Measurements on CdTe (F-43m) find a volume of 34.01 Å³/atom (diffraction). With DFT (PBE), we obtain for sphalerite-type cadmium telluride a volume of 35.9 Å³/atom.
Calculations on SnGe (space group F-43m) with DFT (PBE) yield a volume of 29.9 Å³/atom.
Calculations on Fe$_{3}$CoNi$_{8}$ (space group P2/m, no. 10) (-1.5% isotropic strain within the (010) plane) with DFT (LDA) yield a unit cell dimension a of 4.807 Å, a b lattice parameter of 3.493 Å, a lattice constant c of 7.577 Å, a density of 9.547 g/cc, an average nearest-neighbor distance of 2.398 Å and a shortest Ni–neighbor distance in the first coordination shell of 2.391 Å.
Experimentally, SiO2 (amorphous) has an electron mass of 0.5 m_e (film, tunnelling effective mass, thermally grown thin oxide, Fowler-Nordheim tunnelling). Calculations on β-quartz silica (-1% axial strain in the [0001] direction) with DFT (r2SCAN) yield an electron band mass of 0.52 m0.
In the lab, unstrained KF (Fm-3m) shows a = 5.33 Å. In the lab, unstrained KF (NaCl type, Fm-3m) shows a density of 2.48 g/cm³ (293 K). Calculations on rocksalt potassium fluoride (+1.2% isotropic strain within the (111) plane) with DFT (PBE) yield a unit cell dimension a of 5.446 Å, a density of 2.390 g/cc, an average nearest-neighbor distance of 2.723 Å, a shortest K–neighbor distance in the first coordination shell of 2.723 Å, a maximum first-shell bond length around potassium of 2.723 Å and an out-of-plane strain normal to (111) of -1.044 %.
Calculations on ScIn3N4 (space group Pm-3m) (-4.5% biaxial strain in the (001) plane, other dimensions held) with MACE-MPA-0+D3(BJ) (machine-learned potential) yield an E$_{strain}$ of 82.09 meV/atom and a mean in-plane stress (negative in compression) of -27.34 GPa.
In the lab, unstrained HfS2 (CdI2 type, P-3m1) shows a = 3.635 Å. In the lab, unstrained HfS2 (P-3m1) shows a density of 6.03 g/cm³. With PBE+D3(BJ), we obtain for 1T-hafnium disulfide (space group P$\bar{3}$m1, no. 164) (-3% isotropic strain within the (0001) plane) a unit cell dimension a of 3.497 Å, a lattice constant c of 5.807 Å, a density of 6.551 g/cc, an average nearest-neighbor distance of 2.519 Å, a shortest Hf–neighbor distance in the first coordination shell of 2.519 Å and a maximum first-shell bond length around hafnium of 2.519 Å.
With DFT (PBEsol), we obtain for CrMnB$_{8}$ (space group C2/m, no. 12) (+0.5% isotropic strain within the (001) plane) a maximum first-shell bond length around boron of 2.200 Å and an out-of-plane strain normal to (001) of -0.263 %.
As measured, unstrained LaAlO3 (amorphous) has a band gap of 5.6 eV. Calculations on cubic perovskite LAO (sheared by +1.12% between the [001] and [110] axes) with GW (G0W0 from PBEsol) yield a theoretical energy gap of 4.79 eV.
Calculations on InFe3O6 (space group R3) with PBE+U (remark: doubtful) yield an electron band mass of 3.43 m0.
With DFT (PBEsol), we obtain for LaScIn$_{2}$O$_{6}$ (space group R32, no. 155) a reciprocal of the direction-averaged inverse hole effective mass of 1.404 m0.
With DFT (PBE), we obtain for PtNiSi$_{2}$ (space group Pmn2$_{1}$, no. 31) (+2.25% axial strain in the [010] direction) a density of states N(E) averaged over approximately E$_{F}$ ± 0.2 eV of 0.301 states/eV per atom, an E$_{strain}$ of 3.193 meV/atom and a stress along the uniaxial loading direction (positive for tension) of 3.241 GPa.